First-principles data

CoZn [P4/mmm]; PBEsol+DMFT; largest long-lived d-shell local moment in the paramagnetic state 0.790 μB; largest equal-time local magnetic moment of any d shell 1.486 μB; QP mass enhancement 2.606
MnPd$_9$Ta$_2$ [P4/mmm, No. 123]; PBEsol; polycrystalline shear wave velocity 2.737 km/s; Debye temperature from elastic constants 370.8 K
TaTiW$_6$ [P4/mmm, No. 123]; LDA; density of states within about 0.2 eV of the Fermi energy 0.549 states/eV per atom
Ag$_5$NiSn$_2$ [R3m, No. 160]; PET-OMat-S (machine-learned potential); bulk elastic modulus 81 GPa
Au$_4$PtSr [P$\bar{6}$m2, No. 187]; HSE06 (remark: doubtful: it includes the strain energy of another functional's geometry); E$_{form}$ -0.48 eV atom⁻¹
AlIn$_5$P$_4$Sb$_2$ [Cm, No. 8], +1% [010] uniaxial strain; r²SCAN; theoretical E$_g$ (direct) 0.186 eV
C$_{20}$H$_{18}$F$_2$N$_2$O$_4$ [P$\bar{1}$, No. 2], at 1 GPa; rVV10 (remark: without LO-TO splitting); highest Γ-point phonon frequency 3178 cm⁻¹
InGa3Al4N8 [P3m1], +0.75% uniaxial strain along [0001]; r²SCAN; orientationally averaged effective hole mass (harmonic average) 0.805 mₑ; total energy per atom referenced to zero strain 0.724 meV/atom; uniaxial stress (tension positive) 2.647 GPa
C8H6S2 [P21/c], +1.5% uniaxial strain along [001]; PET-OMat-S+D3(BJ) (machine-learned potential); mean atomic volume 11.7 Å3/atom [experiment: unstrained C8H6S2 (P21/c): volume 11.00 Å³/atom (100 K, diffraction)]
MgBeZn2O4 [I-42m]; MACE-MPA-0 (machine-learned potential); bulk elastic modulus 130 GPa
Nb$_2$S$_5$ [C2/m, No. 12]; LDA; density of states within about 0.4 eV of the Fermi energy 0.342 states/eV per atom
B$_4$Cr$_2$Ti [Immm, No. 71]; r²SCAN; mean atomic volume 8.3 Å3/atom
ZrTi2SnS8 [C2/m]; LDA; E$_{form}$ -1.26 eV atom⁻¹
NbSSe$_3$Ta [P$\bar{3}$m1, No. 164], at 8 GPa; r²SCAN+D3(BJ); bulk elastic modulus 100 GPa
C15 ZrFe2 [Fd-3m]; r²SCAN; E$_{form}$ -0.20 eV atom⁻¹ [experiment: formation enthalpy -75 kJ/mol (give or take 0.021, at 298 K, from a review of thermodynamic studies)]
AlMoNiTa [F$\bar{4}$3m, No. 216]; EAM (force field); min. optical phonon freq. at Γ (imag. as negative) 154.4 cm⁻¹
PtS2F2 [C2/m], at 4.5 GPa; rev-vdW-DF2; theoretical energy gap 0.00 eV
Ta4VWMn2 [P4/mmm]; r²SCAN; cell length a 3.111 angstrom; unit cell dimension c 12.62 angstrom; volumetric mass density 14.52 g/cc; average nearest-neighbor distance ⟨d$_{NN}$⟩ 2.688 angstrom; shortest Mn nearest-neighbour distance 2.668 angstrom; largest Mn–ligand distance in the first coordination shell 2.671 angstrom
PbMg7S6Se2 [P3m1], on the lattice of CdMg7S6Se2; r²SCAN; electron effective mass m* 1.31 mₑ
Ga2In3N5 [C2/m]; SevenNet-l3i5 (machine-learned potential) (remark: without LO-TO splitting); highest Γ-point phonon frequency 535 cm⁻¹
ordered CaAl$_{1.5}$Ga$_{2.5}$ [Amm2, No. 38], under biaxial strain of +2% in the (010) plane; LDA; density of states within about 0.2 eV of the Fermi energy 0.234 states/eV per atom
GaN$_6$Sc$_5$ [P4/mmm, No. 123]; PBEsol0; theoretical E$_g$ (direct) 1.726 eV
C$_3$Ge$_2$Si$_5$ [P3m1, No. 156]; SCAN (remark: doubtful: it includes the strain energy of another functional's geometry); E$_{form}$ 0.27 eV atom⁻¹
Au$_6$Bi$_3$SbSn$_2$ [Amm2, No. 38], +1.6% [001] uniaxial strain; PBEsol; mean atomic volume 24.0 Å3/atom